Simulation summary

1. Ga3AlN4 (space group P3m1, #156), +1.6% axial strain along [0001] at fixed cross-section: HSE06@PBE calculated minimum direct band gap 3.388 eV; vs measured: Ga3AlN4 (alloy, P63mc): band gap = 3.95 eV (film, 106 nm, 300 K, spectroscopic ellipsometry)
2. SnBr2 (space group Pnma), -3% uniaxial strain along [001]: rSCAN calculated minimum direct band gap 2.754 eV; vs measured: unstrained SnBr2 (Pnma): band gap = 3.4 eV
3. MgPb2ZnSe4 (space group I-4, #82): DD-r²SCANH calculated minimum direct band gap 2.482 eV
4. Lu3O4Br (space group P4/mmm, #123): HSE calculated minimum direct band gap 2.928 eV
5. SnTiBr6 (space group Fm-3m): optB86b-vdW calculated minimum direct band gap 1.291 eV
6. C3Cl3N3 (space group C2/c, #15): HSE06+D3(BJ) calculated minimum direct band gap 5.470 eV
7. SO2 (space group Aea2, #41), -2% axial strain in the [010] direction: GW (G0W0@r²SCAN) calculated minimum direct band gap 7.637 eV
8. HfTe2I2 (space group P-1, #2): revM06 calculated minimum direct band gap 3.069 eV
9. K2NaGeOF5 (space group I4mm), +0.75% biaxial strain in the (110) plane: GW (G0W0@r²SCAN) calculated minimum direct band gap 7.256 eV
10. Ca2Lu3ScO8 (space group Cm, #8): r²SCANh calculated minimum direct band gap 4.511 eV
11. K2PdHg2Cl8 (space group C2/m, #12): sX-LDA calculated minimum direct band gap 3.381 eV
12. B2 CaTe, at 0.5 GPa: HSE calculated minimum direct band gap 0.378 eV
13. InGaCl6 (space group C2, #5), with the lattice vectors of InAlCl6: RS-DDH calculated minimum direct band gap 6.414 eV
14. Ta2O5 (space group C2/m), -1.5% biaxial strain in the (010) plane: LAK calculated minimum direct band gap 4.100 eV; vs measured: unstrained Ta2O5 (Amm2): band gap = 4.0 eV (powder, diffuse reflectance)
15. LiIn5S4Se4 (space group P-42m, #111): DD-RSH-CAM calculated minimum direct band gap 2.424 eV
16. CaB2Se4 (space group I4/m, #87): RS-DDH calculated minimum direct band gap 3.646 eV
17. Sr4PBiS (space group I4mm, #107), at 1 GPa: DD-r²SCANH calculated minimum direct band gap 1.354 eV
18. GeI3 (space group R-3): r²SCANh calculated minimum direct band gap 2.933 eV
19. PbTiGeO5 (space group C2/c, #15), at 4 GPa: LDA calculated minimum direct band gap 1.793 eV
20. CS2 (space group Cmce, #64), at 2 GPa: HSE06+D3 calculated minimum direct band gap 3.609 eV
21. C2H6Cl5TaTe (space group Cmc21, #36), at 3 GPa: HSE06+D3(BJ) calculated minimum direct band gap 2.537 eV, hole eff. mass (directional harmonic avg.) 1.245 m0
22. LuAgO2 (space group P63/mmc, #194), under +1.12% shear between [0001] and [1-100]: DD-RSH-CAM calculated minimum direct band gap 4.956 eV
23. ZnCdVN3 (space group Cm, #8): GGA-PBEsol calculated minimum direct band gap 1.340 eV
24. In3Al2As2Sb3 (space group Cm): HSE calculated minimum direct band gap 0.743 eV
25. C14H16Cl2N2O6 (space group P-1), +2.4% biaxial strain in the (100) plane: rVV10 calculated minimum direct band gap 1.333 eV
26. SiO2 (space group P6322, #182), -2.4% axial strain along [0001] at fixed cross-section: r²SCAN+D4 calculated minimum direct band gap 6.210 eV; vs measured: unstrained SiO2 (P42/mnm): optical gap = 8.75 eV (single crystal, 290 K, optical absorption threshold)
27. In2AlTeSe2 (space group Cm, #8), biaxial ε_∥ = -3%, (001) plane: r²SCAN calculated minimum direct band gap 1.832 eV
28. Hf2TiSiO8 (space group P2/m), at 9 GPa: HSE calculated minimum direct band gap 3.965 eV
29. MgCd4O5 (space group I4/m, #87), +1% axial strain in the [100] direction: HSE calculated minimum direct band gap 2.532 eV, total energy per atom referenced to zero strain 0.486 meV atom⁻¹, uniaxial normal stress (compression negative) 1.355 GPa
30. MgPbSnS3 (space group P3m1): PBE0 calculated minimum direct band gap 1.541 eV
31. AuH4WNTe4 (space group I-4, #82), with the lattice vectors of AgH4WNTe4: TPSSh calculated minimum direct band gap 1.332 eV
32. SrYAuS3 (space group C2/m, #12): HSE calculated minimum direct band gap 0.852 eV